First-principles data

When the Al-Mo-Co compound AlMoCo6 [P-6m2] (+1.6% biaxial strain in the (11-20) plane) is calculated with PBE, the unit-cell edge length a is 5.125 Å, the lattice parameter c is 4.165 Å, the crystal density is 8.478 g/cm^3, the mean NN distance is 2.486 Å, the minimum first-shell distance around Mo is 2.507 Å and the first-shell Mo bond distance (max.) is 2.578 Å. We ran PBE on simple cubic Sb (at 1.5 GPa) and found that its unit-cell edge length a is 3.084 Å, its crystal density is 6.891 g/cm^3, its mean NN distance is 3.084 Å, its minimum first-shell distance around Sb is 3.084 Å, its first-shell Sb bond distance (max.) is 3.084 Å and its (V − V0)/V0 is -2.629 %. As measured, Sb (Pm-3m) at ambient pressure has a = 3.16 Å (diffraction). As measured, Sb (hexagonal, R-3m) at ambient pressure has a density of 6.69 g/cm³ (293 K). We ran PBE on hafnium zirconium titanium nitride (HfZrTi2N2) [P21] (-2.4% biaxial strain in the (010) plane) and found that its unit-cell edge length a is 5.090 Å, its cell parameter along the b axis is 5.312 Å, its lattice parameter c is 6.176 Å, its crystal density is 7.826 g/cm^3, its mean NN distance is 2.123 Å and its minimum first-shell distance around Hf is 2.209 Å. When scandium aluminum oxide (ScAlO3) [I4/mcm] (at 6 GPa) is calculated with PBEsol, the unit-cell edge length a is 5.048 Å, the lattice parameter c is 7.131 Å, the crystal density is 4.384 g/cm^3, the mean NN distance is 1.894 Å, the minimum first-shell distance around Al is 1.783 Å and the first-shell Al bond distance (max.) is 1.868 Å. As measured, ScAlO3 (perovskite, Pnma) at ambient pressure has a density of 4.28 g/cm³.